DFT results

According to rVV10, ordered Zr0.75Ti0.25Te2 (R-3m) has a calculated bandgap energy of 0.00 eV. At the r2SCAN0 level, ordered GeSe0.5Te0.5 (R-3m) shows a calculated bandgap energy of 0.95 eV. At the DFT (r2SCAN) level, Nb3B4 (Immm) (strained +1.5% in shear between [010] and [001]) shows a calculated bandgap energy of 0.00 eV. Experimentally, unstrained Nb3B4 (Immm) has a band gap of 0 eV (metallic, no gap). According to hybrid DFT (HSE06), NbLa2LiO6 (P21/c) (biaxial ε∥ = -1%, (001) plane) has a calculated bandgap energy of 5.14 eV. According to HISS, MoAs2 (C2/m) (+0.8% biaxial strain in the (001) plane) has a calculated bandgap energy of 0.00 eV. Experiment gives unstrained MoAs2 (C2/m) a band gap of 0 eV (a metal, no gap). According to DFT (PBEsol), Zr2N (I41/amd) (biaxial ε∥ = +1.5%, (001) plane) has a calculated bandgap energy of 0.00 eV. According to DFT (r2SCAN), AlGaAsSb (Pmm2) (biaxial ε∥ = -1.5%, (001) plane) has a calculated bandgap energy of 0.42 eV. At the r2SCAN+SOC level, AuCs3C4N4 (R3c) shows a calculated bandgap energy of 4.41 eV. At the SCAN+rVV10 level, CaCdO2 (P4/mmm) shows a calculated bandgap energy of 0.87 eV. As measured, Cd0.5Ca0.5O (alloy, Fm-3m) has an optical gap of 2.83 eV. At the r2SCAN+rVV10 level, Pt2YSr (Amm2) (in the unit cell of CaYPt2) shows a calculated bandgap energy of 0.00 eV. According to hybrid DFT (HSE06), AgLiAu6 (Cmmm) has a calculated bandgap energy of 0.00 eV. At the hybrid DFT (HSE06) level, Ga4InMgS8 (F-43m) ([111] axis strained uniaxially by -3%) shows a calculated bandgap energy of 0.00 eV.